Simulation summary

[DFT-PBEsol] CuAl (space group Pm-3m), +1.6% biaxial strain in the (001) plane (remark: without LO-TO splitting): highest phonon wavenumber at q = 0 (without LO–TO splitting) = 259 cm-1
[hybrid DFT (HSE06)] V2GeO (space group R3m) (remark: doubtful: the cell isn't fully relaxed; without LO-TO splitting): highest phonon wavenumber at q = 0 (without LO–TO splitting) = 515 cm-1
[optB88-vdW] α-PbO (space group P4/nmm), -1.5% biaxial strain in the (110) plane (remark: without LO-TO splitting): highest phonon wavenumber at q = 0 (without LO–TO splitting) = 415 cm-1
[DFT (r2SCAN)] In4BSb5 (space group No. 44) (remark: without LO-TO splitting): highest phonon wavenumber at q = 0 (without LO–TO splitting) = 523 cm-1
[hybrid DFT (HSE06)] CdHgZn2Se4 (space group No. 82) (remark: without LO-TO splitting): highest phonon wavenumber at q = 0 (without LO–TO splitting) = 211 cm-1
[SevenNet-l3i5 (machine-learned potential)] open-framework silicon (Si24) (space group No. 63), uniaxial strain ε = +1.6% along [010] (remark: without LO-TO splitting): highest phonon wavenumber at q = 0 (without LO–TO splitting) = 429 cm-1 [experiment: unstrained Si (Fd-3m): highest zone-centre phonon = 520 cm⁻¹ (Raman scattering)]
[DFT (r2SCAN)] copper(I) nitrate (space group No. 167) (remark: without LO-TO splitting): highest phonon wavenumber at q = 0 (without LO–TO splitting) = 1276 cm-1
[DFT (r2SCAN)] SrNi2As2 (space group I4/mmm), +1.5% biaxial strain in the (100) plane (remark: without LO-TO splitting): highest phonon wavenumber at q = 0 (without LO–TO splitting) = 242 cm-1
[DFT-PBEsol] Cd2HgZnS4 (space group R3m) (remark: without LO-TO splitting): highest phonon wavenumber at q = 0 (without LO–TO splitting) = 321 cm-1
[DFT-PBEsol] NaLi3Sr2Te4 (space group No. 8) (remark: without LO-TO splitting): highest phonon wavenumber at q = 0 (without LO–TO splitting) = 313 cm-1
[DFT-PBEsol] GaAl2N3 (space group P63mc), at 16 GPa (remark: without LO-TO splitting): highest phonon wavenumber at q = 0 (without LO–TO splitting) = 902 cm-1
[DFT-PBEsol] CdB2PbO6 (space group No. 148) (remark: without LO-TO splitting): highest phonon wavenumber at q = 0 (without LO–TO splitting) = 1205 cm-1
[r2SCAN+D3(BJ)] LiS8 (space group No. 2), at 3 GPa (remark: without LO-TO splitting): highest phonon wavenumber at q = 0 (without LO–TO splitting) = 726 cm-1
[DFT (r2SCAN)] monoclinic lanthanum disulfide (remark: without LO-TO splitting): highest phonon wavenumber at q = 0 (without LO–TO splitting) = 423 cm-1
[DFT-PBEsol] SrAuSb (space group No. 187), uniaxial strain ε = -0.8% along [11-20] (remark: without LO-TO splitting): highest phonon wavenumber at q = 0 (without LO–TO splitting) = 161 cm-1
[DFT-PBEsol] CsRbHCl (space group No. 160), +1.6% biaxial strain in (0001), no Poisson relaxation (remark: without LO-TO splitting): highest phonon wavenumber at q = 0 (without LO–TO splitting) = 525 cm-1
[DFT (LDA)] Ag2TeBr6 (space group R-3), on the lattice of Ag2TeCl6 (remark: without LO-TO splitting): highest phonon wavenumber at q = 0 (without LO–TO splitting) = 207 cm-1
[DFT-PBEsol] Al5P2As2N (space group No. 160) (remark: without LO-TO splitting): highest phonon wavenumber at q = 0 (without LO–TO splitting) = 679 cm-1
[PET-OMat-S (machine-learned potential)] ZnO (space group P3m1), +2.4% biaxial strain in the (0001) plane (remark: without LO-TO splitting): highest phonon wavenumber at q = 0 (without LO–TO splitting) = 504 cm-1 [experiment: unstrained ZnO (P63mc): highest zone-centre phonon = 551.7 cm⁻¹ (single crystal, 10 K, inelastic neutron scattering)]
[hybrid DFT (HSE06)] Sc3GaAlN5 (space group No. 107), lattice fixed to that of Sc3InAlN5 (remark: without LO-TO splitting): highest phonon wavenumber at q = 0 (without LO–TO splitting) = 754 cm-1
[MACE-MPA-0 (machine-learned potential)] Bi2Ge2O7 (space group No. 12) (remark: without LO-TO splitting): highest phonon wavenumber at q = 0 (without LO–TO splitting) = 834 cm-1
[DFT (r2SCAN)] Sn2CdS2Se (space group No. 156) (remark: without LO-TO splitting): highest phonon wavenumber at q = 0 (without LO–TO splitting) = 227 cm-1
[DFT (r2SCAN)] Al2B2N2SbAs (space group No. 8), lattice fixed to that of Ga2B2N2SbAs (remark: without LO-TO splitting): highest phonon wavenumber at q = 0 (without LO–TO splitting) = 787 cm-1
[SevenNet-0 (machine-learned potential)] CdAl4P4Te (space group No. 160), uniaxial strain ε = +1% along [11-20] (remark: without LO-TO splitting): highest phonon wavenumber at q = 0 (without LO–TO splitting) = 411 cm-1
[DFT-PBEsol] CdHg3STe3 (space group Amm2), +1.6% biaxial strain in the (001) plane, other dimensions held (remark: without LO-TO splitting): highest phonon wavenumber at q = 0 (without LO–TO splitting) = 207 cm-1
[hybrid DFT (HSE06)] BaMgAsBr (space group No. 129), +2% (110) biaxial strain (remark: without LO-TO splitting): highest phonon wavenumber at q = 0 (without LO–TO splitting) = 264 cm-1
[r2SCAN+D3(BJ)] BaSeSO6 (space group No. 146), +1.6% biaxial strain in (0001), no Poisson relaxation (remark: without LO-TO splitting): highest phonon wavenumber at q = 0 (without LO–TO splitting) = 1251 cm-1
[SevenNet-l3i5 (machine-learned potential)] K2Na2ThS4 (space group No. 12) (remark: without LO-TO splitting): highest phonon wavenumber at q = 0 (without LO–TO splitting) = 282 cm-1
[SevenNet-l3i5 (machine-learned potential)] LaYAl2 (space group No. 38) (remark: without LO-TO splitting): highest phonon wavenumber at q = 0 (without LO–TO splitting) = 271 cm-1
[hybrid DFT (HSE06)] cadmium silicon phosphide chalcopyrite, uniaxial strain ε = +1.5% along [100] (remark: without LO-TO splitting): highest phonon wavenumber at q = 0 (without LO–TO splitting) = 489 cm-1
[SOGGA] Pb2Hg4STe5 (space group No. 156) (remark: without LO-TO splitting): highest phonon wavenumber at q = 0 (without LO–TO splitting) = 172 cm-1
[DFT (r2SCAN)] TaRuNiCu (space group No. 47) (remark: without LO-TO splitting): highest phonon wavenumber at q = 0 (without LO–TO splitting) = 261 cm-1